First-principles data

Compound	Symmetry	Case	Functional	Remark	Highest Γ-point phonon frequency [cm⁻¹]	experimental value
BiIn5Pd2Ni2	P3m1	-	SevenNet-l3i5 (machine-learned potential)	without LO-TO splitting	171	-
Zr2SnSiO8	Imm2	-	SevenNet-0+D3(BJ) (machine-learned potential)	without LO-TO splitting	811	-
Al4Ga3CuCa2	P-4m2	-	DFT (PBEsol)	without LO-TO splitting	342	-
LaAsO3	R3m	-	DFT-LDA	doubtful: it relaxed to a cell whose proportions differ from the given one's by over 8%; without LO-TO splitting	741	-
AgTi3	Pm-3m	-	DFT (PBEsol)	without LO-TO splitting	253	-
Mg2MnCdSeTe3	Pm	-	MACE-MPA-0 (machine-learned potential)	not the ground state; without LO-TO splitting	245	-
NbTa3Y4O16	C2	-	MACE-MPA-0 (machine-learned potential)	without LO-TO splitting	771	-
Hf4CrCN4	I4mm	-	SevenNet-l3i5 (machine-learned potential)	without LO-TO splitting	616	-
Gd4PdO7	C2/m	-	SevenNet-0 (machine-learned potential)	without LO-TO splitting	598	-
InCoSc3	P6_3/mmc	-	MACE-MPA-0 (machine-learned potential)	without LO-TO splitting	258	-
In2HfC	P63/mmc	-	BEEF-vdW	without LO-TO splitting	370	-
C6H14Cl4CoP2	P21/c	-	SevenNet-0+D3(BJ) (machine-learned potential)	without LO-TO splitting	3088	-
NiRuZr4	P4/mmm	-	PET-OMat-S (machine-learned potential)	without LO-TO splitting	225	-
PuRu2	Fd-3m	-	DFT (PBEsol)	without LO-TO splitting	284	-
Mg8Cd2Se3STe6	Pm	-	PET-OMAD-S (machine-learned potential)	without LO-TO splitting	327	-
C4H6N2Te2Ge	Pmmn	-	rVV10	doubtful: it relaxed to a cell whose proportions differ from the given one's by over 8%; without LO-TO splitting	3073	-
TaZrK2S6	Fm-3m	-	DFT (PBEsol)	without LO-TO splitting	471	-
ZnHgMgS3	P3m1	-	PET-OMAD-S+D3(BJ) (machine-learned potential)	without LO-TO splitting	378	-
Ni4Fe	I4/m	-	DFT (PBEsol)	without LO-TO splitting	266	-
ZrMgN2	P3m1	-	PET-MAD-S 1.6 (machine-learned potential)	without LO-TO splitting	661	-
CO2-III	Cmce	-	HSE06+D3	without LO-TO splitting	2452	CO2 (alpha-CO2 (cubic), Pa-3): highest zone-centre phonon = 2344 cm⁻¹ (film, 65 K, infrared transmission spectroscopy)
In2Ni2Na	C2/m	-	PET-OMat-S (machine-learned potential)	without LO-TO splitting	257	-
CaHfN2	P4/nmm	-	PET-OMat-S (machine-learned potential)	without LO-TO splitting	731	-
TaRhNi4	F-43m	-	PET-OMat-S (machine-learned potential)	without LO-TO splitting	421	-
Al2Mo	P6_422	-	MACE-MPA-0 (machine-learned potential)	without LO-TO splitting	291	-
TaNbAs2	Imm2	+2.4% biaxial strain in the (001) plane, other dimensions held	r2SCAN meta-GGA	without LO-TO splitting	246	-
Ba2NaO6Cl	Fm-3m	-	DFT (PBEsol)	without LO-TO splitting	635	-
Co3AgPt2Sb6	R-3	-	PET-OMat-S (machine-learned potential)	without LO-TO splitting	228	-
Zn3STe2	Imm2	-	Stillinger-Weber (force field)	without LO-TO splitting	420	-
Y6SiGe5	C2	-	SevenNet-l3i5 (machine-learned potential)	without LO-TO splitting	260	-
L21 InNi2U	-	-	SevenNet-l3i5 (machine-learned potential)	without LO-TO splitting	147	-
Zn4AuCdMg2	Pm	-	PET-MAD-S 1.6 (machine-learned potential)	without LO-TO splitting	247	-